{"formula": "triclinic intermetallic Mg3Hf4Zr2", "sg": "P-1", "case": "at 2 GPa", "xc": "HSE06 hybrid DFT", "mean density of states in a window of roughly ±0.2 eV centred on EF [states/eV per atom]": 0.387}
{"formula": "tetragonal AuCu2SbS4", "sg": "I-42m", "case": "-2% strain applied along the [001] axis", "xc": "HSEsol", "remark": "doubtful", "calculated Eg (direct) [eV]": 0.462}
{"formula": "rhombohedral ScAl3 (scandium trialuminide)", "sg": "R-3m", "xc": "r2SCAN meta-GGA", "elastic constant C33 [GPa]": 202.6, "elastic constant C44 [GPa]": 79.56, "VRH Poisson's ratio": 0.167, "polycrystalline longitudinal sound velocity [km s⁻¹]": 8.135, "speed of sound (shear waves, polycrystal) [km s⁻¹]": 5.142, "Debye temperature from elastic wave velocities [K]": 654.5, "measured": "ScAl3 (Pm-3m): Poisson's ratio = 0.201"}
{"formula": "tetragonal intermetallic BaSrCa2Cu", "sg": "P4/mmm", "xc": "DFT (PBEsol)", "remark": "without LO-TO splitting", "highest optical phonon frequency at Γ [cm⁻¹]": 186}